Calculated properties

When nickeline (nickel arsenide) (space group P6₃/mmc, No. 194) (pressure: 10 GPa) is calculated with GGA-PBE, the volume is 13.7 Å³ per atom. Experiment gives NiAs (P63/mmc) at ambient pressure a volume of 14.07 Å³/atom (diffraction).
We ran GGA-PBE on γ-tungsten trioxide (+2% [100] uniaxial strain) and found that its energy relative to the unstrained cell is 1.682 meV/atom and its uniaxial stress, positive in tension is 1.839 GPa.
When Ti₂Nb₂CoRu₃ (space group Fmmm, No. 69) (under biaxial strain of -2.25% in the (100) plane, other dimensions fixed) is calculated with GGA-PBEsol (remark: doubtful), the net moment is 0.00 μB per atom.
We ran GGA-PBEsol on YTiO3 (space group P63/mmc) (on the lattice of YScO3) and found that its mean distance to the nearest neighbour is 2.076 Å and its mean distance from the Ti site to its 5 nearest neighbours is 2.034 Å.
When In₅AlP₄As₂ (space group Cm, No. 8) ((001) in-plane biaxial strain of +1%) is calculated with PET-MAD-S 1.6 (machine-learned potential), the energy relative to the unstrained cell is 2.150 meV/atom and the mean in-plane stress, positive in tension is 1.309 GPa.
We ran GGA-PBEsol on HgInGaTe4 (space group Ama2) and found that its volume is 32.8 Å³ per atom.
We ran r²SCAN on Ag3Cu5O4 (space group C2) and found that its hole mass (harmonic mean over directions) is 0.564 m_e.
When silver carbonate (space group C2/m, No. 12) (at the lattice parameters of Na₂CO₃) is calculated with mBJ, the computed band gap is 2.57 eV. When unstrained Ag2CO3 (monoclinic, P21/m) is measured, the band gap is 2.5 eV.
We ran GGA-PBE on Ga₂InAs₃ (space group Imm2, No. 44) and found that its volume is 25.6 Å³ per atom.
When NaCuH2S2 (space group Pccm) (-1% biaxial strain in the (010) plane) is calculated with PET-OMat-S+D3(BJ) (machine-learned potential) (remark: doubtful: it relaxed to a cell whose proportions differ from the given one's by over 8%), the energy relative to the unstrained cell is 0.346 meV/atom and the mean in-plane stress, positive in tension is -0.383 GPa.
We ran r²SCAN on ordered Mg₀.₅Cd₀.₅Se (space group R3m, No. 160) ((101̄0) in-plane biaxial strain of -0.5%) and found that its lowest optical phonon at the zone centre (negative if imaginary) is 44.17 cm⁻¹, its mean electronic relative permittivity is 5.213 and its long-wavelength refractive index (mean over directions) is 2.283.
When ordered Sn₀.₂₅Si₀.₇₅O₂ (space group P3, No. 143) ((0001) in-plane biaxial strain of -3%) is calculated with rigid-ion Morse (force field), the volume is 17.6 Å³ per atom.
When zinc metasilicate (space group C2/m, No. 12) (-1.5% [010] uniaxial strain) is calculated with HSE06@PBE, the computed smallest direct gap is 4.793 eV.
When L12 LaPb₃ ((001) in-plane biaxial strain of -2%) is calculated with GGA-PBEsol (remark: doubtful), the mean Fermi velocity is 5.459 10⁵ m/s and the energy relative to the unstrained cell is 4.344 meV/atom.
When Al₄Ga₃As₇ (space group R3m, No. 160) (R3m site ordering, fraction of unlike pairs = 14%) is calculated with GGA-PBE, the lattice constant a is 4.059 Å, the lattice constant c is 69.56 Å, the density is 4.224 g/cm³ and the mean distance to the nearest neighbour is 2.484 Å.
When Hf₂VNiSi₄ (space group Pm, No. 6) is calculated with PET-OMat-S (machine-learned potential), the energy of formation is -0.41 eV per atom.
When Ag₂MnInF₇ (space group Imma, No. 74) is calculated with PBE+U, the volume is 15.7 Å³ per atom.
We ran GGA-PBE on PtPdAu₆ (space group P4/mmm, No. 123) ((001) in-plane biaxial strain of +2.4%) (remark: doubtful) and found that its energy relative to the unstrained cell is 2.484 meV/atom.
When Ba₃Sc₂O₆ (space group I4/mmm, No. 139) is calculated with GGA-PBEsol, the computed band gap is 2.01 eV.
When ScIn₃O₆ (space group P3̄m1, No. 164) is calculated with HSEsol, the computed smallest direct gap is 2.749 eV.
When Tl₂V₃BiO₈ (space group C2/m, No. 12) is calculated with PBE+U, the lattice constant a is 10.71 Å, the lattice constant b is 6.200 Å, the lattice constant c is 7.202 Å and the β of the conventional cell is 122.4 °.
We ran WC on Ag2AuSn (space group P3m1) (remark: doubtful: it includes the strain energy of another functional's geometry) and found that its energy of formation is 0.07 eV per atom.
We ran PET-OMat-S+D3(BJ) (machine-learned potential) on ordered MoSe₁.₂₅Te₀.₇₅ (space group P3m1, No. 156) ((0001) in-plane biaxial strain of +2.4%) and found that its energy relative to the unstrained cell is 14.49 meV/atom and its mean in-plane stress, positive in tension is 4.264 GPa.
When marcasite-type ruthenium diarsenide (space group Pnnm, No. 58) is calculated with r2SCAN+rVV10, the bulk modulus is 169 GPa.
We ran WC on Sc₄InYN₆ (space group Cm, No. 8) and found that its mean electron mass is 0.30 electron masses.
We ran GGA-PBE on GaAlSb2 (space group C2/m) and found that its lattice constant a is 7.658 Å, its lattice constant b is 3.260 Å, its lattice constant c is 7.716 Å, its density is 5.916 g/cm³, its mean distance to the nearest neighbour is 2.860 Å and its β of the conventional cell is 97.50 °.
When Ag₃In₃SnSb (space group Pmm2, No. 25) (+2.4% axial strain along [010] at fixed cross-section) is calculated with GGA-PBEsol, the mean distance to the nearest neighbour is 2.908 Å, the shortest distance from Ag to its first shell of neighbours is 2.832 Å and the longest distance from Ag to its first shell of neighbours is 3.184 Å.
We ran GGA-PBEsol on La₂Pd₂Pb (space group P4/mbm, No. 127) (remark: without LO-TO splitting) and found that its top optical phonon is 149 cm⁻¹.
When SnSi₅C₆ (space group P3m1, No. 156) is calculated with PET-OMat-S (machine-learned potential), the elastic constant C44 is 134.7 GPa.
When TiSi2O6 (space group C222) is calculated with GGA-PBE, the hole mass (harmonic mean over directions) is 2.063 m_e.
When spinel cobalt orthosilicate is calculated with DFT-LDA, the net moment is 0.86 μB per atom.
We ran GGA-PBE on Ga₂AlSb₃ (space group Imm2, No. 44) (pressure: 1.5 GPa) (remark: without LO-TO splitting) and found that its top optical phonon is 314 cm⁻¹.